Simulation summary

Calculations on monoclinic InSSiTe2 (space group C2, #5) with r2SCAN+D3(BJ) yield a calculated band gap of 0.85 eV.

Calculations on Y3RhAl3Sn2 (space group P-62m) with HSE12s yield a calculated band gap of 0.00 eV.

Calculations on tetragonal C2N2TaTi3 (space group P4/mmm, #123) with HSE06 hybrid DFT yield a calculated band gap of 0.00 eV.

Calculations on orthorhombic ordered Mg0.75Zn0.25O (space group Imm2, #44) with HSE06 hybrid DFT yield a calculated band gap of 4.19 eV.

With DFT (PBEsol), we obtain for tetragonal CuMo2 (space group I4/mmm, #139) (on the lattice of Mo2Al) a calculated band gap of 0.00 eV.

Calculations on Ge2Si3 (space group Imm2) with HISS yield a calculated band gap of 1.22 eV.

With HSE06 hybrid DFT, we obtain for monoclinic FTeY (space group C2/m, #12) a calculated band gap of 1.11 eV.

With GW (G0W0@HSE06), we obtain for HgBi2F8 (space group C2/m) a calculated band gap of 6.23 eV.

Calculations on orthorhombic Al3AsBi3In (space group Pmm2, #25) with DFT (PBEsol) yield a calculated band gap of 0.00 eV.

With HSE06 hybrid DFT, we obtain for monoclinic AgS4Sn2Y (space group P2/m, #10) (+2% uniaxial strain along [001], other dimensions held) a calculated band gap of 1.21 eV.

With HSEsol+SOC, we obtain for MoAs (space group P-6m2) (-1% uniaxial strain along [0001]) a calculated band gap of 0.00 eV.

Calculations on tetragonal Al2GaP2Sb (space group I-4m2, #119) (at 2 GPa) with DFT (PBEsol) yield a calculated band gap of 0.86 eV.

Calculations on rhombohedral AlCHf2 (space group R3m, #160) with HSE06 hybrid DFT yield a calculated band gap of 0.00 eV.

With r2SCAN meta-GGA, we obtain for antiperovskite AsMg3N (at 10 GPa) a calculated band gap of 2.02 eV.

With GW (G0W0@PBEsol), we obtain for BeCN2 (space group I-42d) a calculated band gap of 6.70 eV.

Calculations on rhombohedral B5In2N6P (space group R3m, #160) with r2SCAN meta-GGA yield a calculated band gap of 0.00 eV.

Calculations on hexagonal NW (space group P-62m, #189) with SOGGA yield a calculated band gap of 0.00 eV.

With HSE06 hybrid DFT, we obtain for rhombohedral ordered Ba0.5Sr0.5Te (space group R3m, #160) (on the lattice of BaCaTe2) a calculated band gap of 2.28 eV.

With HSE03+SOC, we obtain for η-AuSn4 (space group Ccce, #68) (+1.6% biaxial strain in the (001) plane) a calculated band gap of 0.00 eV.

With HSE06 hybrid DFT, we obtain for trigonal Mn6N (space group P-31m, #162) (-0.8% biaxial strain in the (0001) plane) a calculated band gap of 0.00 eV.

Calculations on LiInTe2 (space group P-3m1) (+0.75% uniaxial strain along [11-20]) with r2SCAN meta-GGA yield a calculated band gap of 0.49 eV. In the lab, unstrained LiInTe2 (chalcopyrite, I-42d) shows a band gap of 1.46 eV.

Calculations on monoclinic Cd4Hg2S3Se2Te (space group Cm, #8) (-1.2% biaxial strain in the (001) plane) with WC yield a calculated band gap of 0.00 eV.

Calculations on rhombohedral GaIn3N5Y (space group R3m, #160) (on the lattice of ScIn3GaN5) with DD-r2SCANH yield a calculated band gap of 1.60 eV.

With DFT-LDA, we obtain for tetragonal ordered Ge0.125Si0.875 (space group P-4m2, #115) a calculated band gap of 0.40 eV.

Calculations on monoclinic ordered PbZr0.5Ti0.5O3 (space group Pm, #6) with RS-DDH yield a calculated band gap of 4.36 eV.

Calculations on NbRhSn (space group F-43m) with GW (G0W0@r2SCAN) yield a calculated band gap of 1.02 eV.

Calculations on tetragonal Al2MgS4 (space group P-42m, #111) with HSE12 yield a calculated band gap of 4.37 eV. In the lab, Al2MgS4 (Pnma) shows a band gap of 4.14 eV (single crystal, 300 K, optical energy gap).

Calculations on A15 V3Ge (space group Pm-3n) (+1.2% uniaxial strain along [110]) with WC yield a calculated band gap of 0.00 eV. Measurements on unstrained V3Ge (Pm-3n) find a band gap of 0 eV (a metal, no gap).

With r2SCAN+rVV10+SOC, we obtain for orthorhombic ordered MgNi2As0.5P1.5 (space group Amm2, #38) (+1.8% shear strain between [100] and [001]) a calculated band gap of 0.00 eV.

With r2SCAN meta-GGA, we obtain for Ba2GeSe4 (space group Ama2) (-2.4% biaxial strain in the (001) plane, other dimensions held) a calculated band gap of 2.14 eV.

With r2SCAN meta-GGA, we obtain for tetragonal Ga2InZr (space group P4/mmm, #123) a calculated band gap of 0.00 eV.

Calculations on KAgCl2 (space group R-3m) (on the lattice of KAuCl2) with DD-RSH-CAM yield a calculated band gap of 7.57 eV.